Calculated properties

formula, space group, system, theory, remark, result, experimental value
Co6HfZr2Si6, C2/m, -, r²SCAN, -, unit cell dimension a 14.21 Å; b-axis length 5.251 Å; unit cell dimension c 5.460 Å; density 7.407 g/cm^3; average nearest-neighbor distance ⟨d_NN⟩ 2.350 Å; interaxial angle β in the conventional cell 103.6 deg, -
rhombohedral KO₃I, R3m, -, PET-MAD-S 1.6 (machine-learned potential), -, cell volume per atom 18 Å³ per atom, KO3I (P1): volume = 17.78 Å³/atom (diffraction)
PdFe₂, Immm, -, PET-OMat-S (machine-learned potential), doubtful: it relaxed to a cell whose proportions differ from the given one's by over 8%, E_form 0.0 eV/atom, -
MgZnSiO4, Imma, +2.4% uniaxial strain along [010], MACE-MPA-0 (machine-learned potential), -, cell volume per atom 10 Å³ per atom, -
Sn₃CdO₄, -, "nanosheet, on the lattice of Sn3ZnO4", GGA-PBEsol, -, average nearest-neighbor distance ⟨d_NN⟩ 2.161 Å; vertical height h between the lowest and highest atoms 2.352 Å; Cd-site bond length averaged over the 4 nearest neighbours 2.168 Å, -
corundum-type Rh₂O₃, -, -0.8% biaxial strain in the (0001) plane, GGA-PBE, -, unit cell dimension a 5.134 Å; unit cell dimension c 14.16 Å; density 7.822 g/cm^3; average nearest-neighbor distance ⟨d_NN⟩ 2.043 Å; shortest O–X distance (X in the first shell) 2.043 Å; longest center-to-vertex distance in the O coordination polyhedron 2.081 Å, "unstrained Rh2O3 (corundum, low-temperature modification, R-3c): a = 5.108, c = 13.87 Å; unstrained Rh2O3 (hexagonal, R-3c): density = 8.2 g/cm³ (298 K)"
TaO2F, P4/mmm, +0.75% uniaxial strain along [110], PET-OMAD-S (machine-learned potential), -, cell volume per atom 15 Å³ per atom, -
AuScCl4, C2/m, at 3 GPa, GGA-PBEsol, -, calculated energy gap 0.8 eV, -
Ta2WN3, P-62m, -, GGA-PBE, -, N(E) within ~0.2 eV of E_F 0.490 states/eV per atom, -
K₂ScBO₄, F4̄3m, -, r2SCAN+SOC, -, conduction-band effective mass 0.47 m₀, -
hexagonal MoP, -, at 1.5 GPa, GGA-PBE, -, N(E) within ~0.2 eV of E_F 0.394 states/eV per atom; mean magnitude of the group velocity on the Fermi surface 6.158 10⁵ m/s, -
PbGeO4, Cmmm, -, GGA-PBEsol, doubtful: it includes the strain energy of another functional's geometry, E_form -1.2 eV/atom, -
Ba2ZrTiO6, P4mm, on the lattice of Pb2ZrTiO6, GGA-PBE, -, low-frequency dielectric constant 37, -
Ta₂S₅, C2/m, -, GGA-PBEsol, doubtful, unit cell dimension c 4.958 Å; longest center-to-vertex distance in the Ta coordination polyhedron 2.779 Å, -
TiW7, Cmmm, -, r²SCAN, -, cell volume per atom 16 Å³ per atom, -
brookite (TiO₂), -, -1.5% uniaxial strain along [010], GFN1-xTB (tight binding), -, cell volume per atom 10 Å³ per atom, unstrained TiO2 (Pbca): volume = 10.72 Å³/atom (diffraction)
PtBi₂, P3̄m1, -, LAK, -, N(E) within ~0.2 eV of E_F 0.544 states/eV per atom; mean magnitude of the group velocity on the Fermi surface 7.709 10⁵ m/s; relative energy E_rel (reference: P31m structure) -29.04 meV atom⁻¹, -
NaLiTaNbO₆, R3, -, r2SCAN+rVV10, -, calculated direct band gap 3.787 eV, -
Sr₂TiMnO₆, P4/mmm, -, PET-OMat-S (machine-learned potential), not the ground state; without LO-TO splitting, top zone-centre optical mode 657 1/cm, -
Bi2TeSe, R-3m, -, GGA-PBE, -, N(E) within ~0.2 eV of E_F 0.523 states/eV per atom, -
KIr4O8, I4/m, -3% biaxial strain in the (001) plane, PET-OMAD-S (machine-learned potential), -, cell volume per atom 11 Å³ per atom, "unstrained KIr4O8 (I4/m): volume = 12.23 Å³/atom (110 K, diffraction)"
Ba₃ZrHf₂O₉, P3̄m1, -, GGA-PBE, -, cell volume per atom 15 Å³ per atom, -
AlCu, R-3m, "-3% biaxial strain in the (0001) plane, other dimensions held", GGA-PBEsol, doubtful, E_strained − E_unstrained 23.13 meV atom⁻¹, -
zinc-blende BeS, F4̄3m, +1.5% uniaxial strain along [001], GGA-PBEsol, -, cell volume per atom 14 Å³ per atom, -
Mn₂GaAlGe₂, P4mm, -2.4% biaxial strain in the (110) plane, GGA-PBE, -, electronic DOS g(E_F) 0.741 states/eV per atom; spin polarization P close to the Fermi level -73.27 %; largest local spin magnetic moment μ_spin 1.741 μ_B, -
TlGaSeTe, R3m, -, LDA, -, lowest zone-center optical phonon frequency (negative if imaginary) 35.16 1/cm, -
Pt2Ni2GeSi3, Pm, -0.8% biaxial strain in the (001) plane, GGA-PBE, -, N(E) within ~0.2 eV of E_F 0.330 states/eV per atom, -
RbI, Pm3̄m, on the lattice of CsI, r²SCAN, -, conduction-band effective mass 0.32 m₀, "unstrained RbI (Fm-3m): electron mass = 0.72 m_e (polaron mass, cyclotron resonance)"
HfZrGe₂O₈, P422, +2.4% biaxial strain in the (001) plane, HSE06@PBE, -, calculated direct band gap 5.428 eV, -
SnPbGe₂, P4̄m2, -0.75% uniaxial strain along [100], MACE-MPA-0 (machine-learned potential), -, cell volume per atom 30 Å³ per atom, -
VW₃, Cmmm, +0.8% biaxial strain in the (010) plane, PET-OMAD-S (machine-learned potential), -, lowest zone-center optical phonon frequency (negative if imaginary) 90.55 1/cm, -
simple cubic Sn, -, -, GGA-PBE, -, density 6.743 g/cm^3; average nearest-neighbor distance ⟨d_NN⟩ 3.081 Å; unit cell dimension a 3.081 Å; Sn-site bond length averaged over the 3 nearest neighbours 3.081 Å, "Sn (β (white), I41/amd): density = 7290 kg/m³, or 7.29 g/cm³ (293 K)"